Simulation summary

CaPdRuGe2 (I-4m2), Cu_Pd center, 1 in 5 by r2SCAN+rVV10+SOC => energy of substitution 1.2 eV
Hg3ZnSe4 (I-42m), (100) surface, 9.0 Å film by r²SCAN => average distance from each atom to its closest neighbor 2.468 angstrom, film thickness (nucleus to nucleus) 9.512 angstrom, shortest interatomic contact 2.372 angstrom
MgHg3Se2Te2 (Pmm2), neutral Cu_i center, 32-atom cell, from the pure elements by GGA-PBEsol => formation energy 1.2 eV
B3AlNAsP2 (Pm) by r²SCAN => cell volume per atom 12 A^3/atom
Mn3Cu3Se8 (R-3m), Co_Cu center (4-fold site), 1 in 6 by r²SCAN => near-Fermi-level density of states (DOS, window half-width ≈ 0.4 eV) 0.495 states/eV per atom, spin polarization P close to the Fermi level 28.88 %, total spin magnetic moment of the cell 20.59 μB, maximum spin magnetic moment on a single atom 3.455 μB
LaCoAl (Pbcm), Pd_Co center, 1 in 8 by r²SCAN => energy of substitution -1.6 eV
La3B2N4 (Immm) by HSE06 => near-Fermi-level density of states (DOS, window half-width ≈ 0.4 eV) 0.099 states/eV per atom
Cs2CaF4 (I4/mmm), (001) surface, 7.4 Å film by vdW-DF3-opt2 => ionization energy 6.2 eV
Sn2Ge3SeTe4 (Imm2), (100) surface, 6.3 Å film by GGA-PBEsol => surface energy σ 0.5 J m⁻²
Hf2Mo3Si4 (P2_1/c), (010) surface, 10.0 Å film by GGA-PBEsol => computed VBM–CBM gap 0.0 eV
MgV2O2F6 (C2) by GGA-PBEsol => maximum spin magnetic moment on a single atom 0.850 μB
Mg5Zr4 (I4/mmm), (101) surface, 7.6 Å film by GGA-PBEsol => near-Fermi-level density of states (DOS, window half-width ≈ 0.2 eV) 1.121 states/eV per atom
MgBi2O6 (P4_2/mnm), As_Bi center, 25% As by HISS+SOC => computed HOMO-LUMO gap 2.384 eV
RbAg3CdC6N6 (P312), neutral V_C center, 34-atom cell, from the pure elements by r2SCAN+D3(BJ) (remark: doubtful: it includes the strain energy of another functional's geometry) => formation energy 3.3 eV
chalcopyrite MgSiP2, Hf_Mg center, 1 in 10 by PET-OMat-S (machine-learned potential) => energy of substitution 1.3 eV
Ga3Al2PAs4 (Cm), (010) surface, 4.0 Å film by HSE06 => computed minimum direct band gap 2.532 eV
Y8In3GaO2 (Pm) by SevenNet-l3i5 (machine-learned potential) => formation energy -1.2 eV per atom
TiSiO4 (P6_3mc) by rigid-ion Morse (force field) => cell volume per atom 20 A^3/atom
MoRuAl (I4mm), (110) surface, 8.3 Å film by r²SCAN => near-Fermi-level density of states (DOS, window half-width ≈ 0.2 eV) 0.561 states/eV per atom
Rh4Pt5Zn (P4/mmm), (101) surface, 10.8 Å film by r²SCAN (remark: doubtful: it includes the strain energy of another functional's geometry) => surface energy σ 2.1 J m⁻²
FeRh2Ge (I4/mmm), (100) surface, 7.9 Å film by LDA => net magnetization 0.9 μB per atom
Sb2S2Se (C2/m) by LDA => computed widest gap in the density of states around EF 0.492 eV, computed HOMO-LUMO gap 0.492 eV; vs experiment: Sb2S2Se (alloy, Pnma): band gap = 1.42 eV (film, optical transmission)
Mg2Sc2Pd5Pt7 (I-42m) by r²SCAN => cell volume per atom 15 A^3/atom
Cd2Zn4S2TeSe3 (C2) by Stillinger-Weber (force field) => cell volume per atom 23 A^3/atom